Computed values

[LAK] ScSb₃Se₄Te₂, 2D sheet (remark: doubtful): ionisation energy = 5.79 eV
[PBEsol] gallium nitride GaN (No. 136): elastic stiffness coefficient c13 = 116.0 GPa, elastic stiffness coefficient c33 = 368.9 GPa, elastic stiffness coefficient c44 = 85.69 GPa, ν_VRH = 0.284, empirically estimated Vickers hardness = 13.35 GPa, longitudinal acoustic velocity (polycrystalline average) = 7.088 km s⁻¹; vs observed: GaN (P63mc): Poisson's ratio = 0.18 (single crystal, 298 K), longitudinal speed of sound = 7.799 km/s (single crystal, average of measured single-crystal elastic constants); GaN (phase not stated): Vickers hardness = 10.8 GPa (single crystal, 298 K, 0.5 N load)